RbNaLi2Se2 (P4mm) was studied in DD-PBE0, where its calculated minimum direct band gap equals 3.506 eV.

Within mTASK, LiLaOS (P4/nmm, #129) is found to have a calculated minimum direct band gap of 5.142 eV.

ZnCu2Cl4 (I-42m) (at 16 GPa) was studied in DFT-HSE06, where its calculated minimum direct band gap equals 3.442 eV.

Within HISS, In4Sb3P (Cm) (-1% uniaxial strain along [001]) is found to have a calculated minimum direct band gap of 0.377 eV, a strain energy per atom of 0.853 meV/atom and an axial stress under uniaxial loading (tensile positive) of -0.877 GPa.

Within DFT-PBEsol, SrAg2S2 (I41/amd, #141) is found to have a calculated minimum direct band gap of 1.906 eV.

Within DFT-HSE06, Ba3Ga2O6 (I4/mmm, #139) (in the Sr3Ga2O6 lattice) is found to have a calculated minimum direct band gap of 3.272 eV.

Mg2CdZnO4 (P4mm, #99) was studied in DFT-r2SCAN, where its calculated minimum direct band gap equals 2.729 eV.

MgGeN2 (magnesium germanium nitride) (R-3m, #166) ((10-10) in-plane biaxial strain of +3%, no out-of-plane cell relaxation) was studied in DFT-r2SCAN, where its calculated minimum direct band gap equals 3.041 eV. Experimentally, MgGeN2 (Pna21) has a band gap of 4.28 eV (film, optical transmittance).

Within r2SCANh, Li2TlP (Fm-3m, #225) is found to have a calculated minimum direct band gap of 0.380 eV.

Within DFT-HSE06, Ba2SeH2 (P-3m1, #164) (in the Sr2SeH2 lattice) is found to have a calculated minimum direct band gap of 2.813 eV.

ordered Sc0.75Al0.25N (I4/mmm, #139) (under 10 GPa pressure) was studied in vdW-DF-C09, where its calculated minimum direct band gap equals 0.230 eV.

Rb2AgRhF6 (Fm-3m, #225) was studied in DFT-HSE06, where its calculated minimum direct band gap equals 3.859 eV.